ordered AlAs$_{0.5}$Sb$_{0.5}$ in No. 8; PET-OMat-S (machine-learned potential); Hill-averaged shear modulus G$_{H}$ 32.65 GPa; E$_{Hill}$ 82.10 GPa
BiCd$_{2}$O$_{6}$Ta in No. 148, -2% biaxial strain in the (0001) plane; DFT (PBE); average in-plane stress (tensile positive) -5.719 GPa
BaO$_{6}$SrZr$_{2}$ in No. 225, on the lattice of BaSrTi2O6; DFT (PBEsol); CBM effective mass 0.42 m0
B$_{7}$InN$_{8}$ in No. 35, at 8 GPa; SCAN; computed min. direct gap 2.961 eV
rutile HfO$_{2}$; DFT (r2SCAN); cell volume per atom 12 Å3/atom; vs experiment: HfO2 (P21/c): volume 11.53 Å³/atom (diffraction)
CoRuSi$_{4}$ in No. 123, at 12 GPa; DFT (PBE); DOS within ~0.2 eV of E$_{F}$ 0.379 states/eV per atom
CdMg$_{2}$O$_{4}$Zn in No. 12, -1% biaxial strain in the (100) plane; DFT-LDA (remark: doubtful: it includes the strain energy of another functional's geometry); strain-induced change in total energy -1.151 meV/atom
NaLiTaNbO6 in C2, -2% biaxial strain in the (100) plane; DFT (PBE); cell parameter a 5.228 Å; b 9.548 Å; c 5.266 Å; calculated density 5.121 g cm⁻³; average nearest-neighbour interatomic distance 2.002 Å; minimum distance from Na to its nearest neighbors 2.287 Å
Ga3AlAs4 in P3m1, +3.6% uniaxial strain along [0001], other dimensions held; SevenNet-0+D3(BJ) (machine-learned potential); softest optical mode frequency at q = 0 (negative if unstable) 48.94 cm⁻¹
ordered GaP$_{0.2}$As$_{0.8}$ in No. 82, +1.5% biaxial strain in the (001) plane; PBE+D3(BJ); computed min. direct gap 0.247 eV; vs experiment: GaP0.2As0.8 (alloy, F-43m): band gap 1.67 eV (polycrystal, 1e+17 carriers per cm³, 300 K, direct, electroreflectance)
CaC2-type BaO$_{2}$, +1.5% uniaxial strain along [110]; DFT (PBE); hole conductivity effective mass (directional harmonic mean) 2.810 m0; strain-induced change in total energy 1.213 meV/atom; applied uniaxial stress (σ > 0 for tension) 1.484 GPa
Co5Cu in P-62m, +3.6% uniaxial strain along [1-100], other dimensions held; DFT-LDA; net spin moment 1.3 μB/atom